DFT results

formula, symmetry, case, method, remark, top zone-centre optical mode [cm^-1], lab value
MoW, Cmme, +2% equibiaxial strain in (010), EAM (force field), without LO-TO splitting, 254, -
PbZrO2Se, P4/mmm, at 10 GPa, DFT-PBE, without LO-TO splitting, 471, -
ε-FeSi, P213, "-3% uniaxial strain along [001], other dimensions held", SevenNet-0 (machine-learned potential), without LO-TO splitting, 416, "unstrained FeSi (cubic, P213): highest zone-centre phonon = 466 cm⁻¹ (single crystal, 20 K, infrared reflectivity with Kramers-Kronig analysis)"
Ga₃Ni₂Co₄Fe₃, P-3m1, -, PET-OMat-S (machine-learned potential), without LO-TO splitting, 258, -
KNbH3, Pm-3m, -, DFT-PBE, without LO-TO splitting, 1304, -
AlInSc₂O₆, R3, -, MACE-MPA-0 (machine-learned potential), without LO-TO splitting, 634, -
GeSiO₄, P-42₁m, "ε = +1.5% along [001], all other strain components zero", DFT-PBEsol, without LO-TO splitting, 857, -
ReTa, Cmmm, uniaxially strained by -0.5% along [010], DFT (LDA), without LO-TO splitting, 212, -
SrHCl, P63/mmc, -, DFT-PBE, without LO-TO splitting, 979, -
lithium nitride, P6/mmm, +1% equibiaxial strain in (0001), DFT-PBEsol, without LO-TO splitting, 692, -
CsPbCl2I, Pmmm, -, PET-MAD-S 1.6 (machine-learned potential), without LO-TO splitting, 191, -
MoTi₃N₄, Cmmm, -, DFT-PBEsol, without LO-TO splitting, 618, -
CdI2-type hafnium disulphide, -, applied [1-100]–[0001] shear of +0.75%, PBE+D3(BJ), without LO-TO splitting, 333, "unstrained HfS2 (1T, P-3m1): highest zone-centre phonon = 340.2 cm⁻¹ (300 K, Raman scattering)"
MoSeTe, P-6m2, +4.5% shear strain between [11-20] and [0001], rVV10, without LO-TO splitting, 316, -
rock-salt lead(II) telluride, -, -, AM05, without LO-TO splitting, 36, "highest zone-centre phonon = 18 cm⁻¹ (rock salt, 5 K, optical spectroscopy)"
Au3Pd2Cu2Al2, P3m1, -, SevenNet-0 (machine-learned potential), without LO-TO splitting, 250, -
AgRbF₃, Pm-3m, uniaxially strained by +0.5% along [111], DFT-r2SCAN, without LO-TO splitting, 440, "unstrained AgRbF3 (tetragonal distorted perovskite, I4/mcm): highest zone-centre phonon = 477 cm⁻¹ (powder, 300 K, Raman)"
Nb₂SSe₃, P3m1, -, GFN1-xTB (tight binding), without LO-TO splitting, 319, -
WNb, Pm-3m, -, DFT-r2SCAN, without LO-TO splitting, 235, -
selenium, P3₁21, applied [0001]–[11-20] shear of +3.6%, MACE-MPA-0+D3(BJ) (machine-learned potential), doubtful: it relaxed to a cell whose proportions differ from the given one's by over 8%; without LO-TO splitting, 206, unstrained Se (P3221): highest zone-centre phonon = 237 cm⁻¹ (Raman-active A1 mode)
NiCrO4, Pnma, -, SevenNet-0 (machine-learned potential), without LO-TO splitting, 908, "NiCrO4 (Cmcm): highest zone-centre phonon = 925 cm⁻¹ (powder, infrared absorption)"
BePbSSe, Pmm2, -, PET-OMat-S (machine-learned potential), without LO-TO splitting, 467, -
Sn₂VTiS₈, C2/m, -, MACE-MPA-0 (machine-learned potential), without LO-TO splitting, 311, -
ZnHgS₂, P3m1, uniaxially strained by -1.6% along [0001], Stillinger-Weber (force field), without LO-TO splitting, 455, -
Ti₃Nb₂N₅, I4/mmm, -, MACE-MPA-0 (machine-learned potential), without LO-TO splitting, 544, -
Li₂Mg, Fd-3m, -1% equibiaxial strain in (001), DFT-r2SCAN, without LO-TO splitting, 507, -
Ga₃AsSb₂, I-4m2, cell parameters taken from In₃AsSb₂, PET-MAD-S 1.6 (machine-learned potential), without LO-TO splitting, 199, -
AlGaSb₂, P-4m2, at a pressure of 4 GPa, PBEsol+D3(BJ), without LO-TO splitting, 364, -
ScIn2GaO6, R3, -, SevenNet-l3i5 (machine-learned potential), without LO-TO splitting, 598, -
NiTiSi₂, P4/mmm, +3% equibiaxial strain in (001), PET-OMat-S (machine-learned potential), without LO-TO splitting, 386, -
tetragonal SrC2, I4/mmm, +3% uniaxial strain along [001], PET-OMat-S (machine-learned potential), without LO-TO splitting, 1830, unstrained SrC2 (I4/mmm): highest zone-centre phonon = 1850 cm⁻¹ (powder)
GaLiAsCl, I2₁2₁2₁, +2% equibiaxial strain in (010), PET-MAD-S 1.6+D3(BJ) (machine-learned potential), without LO-TO splitting, 338, -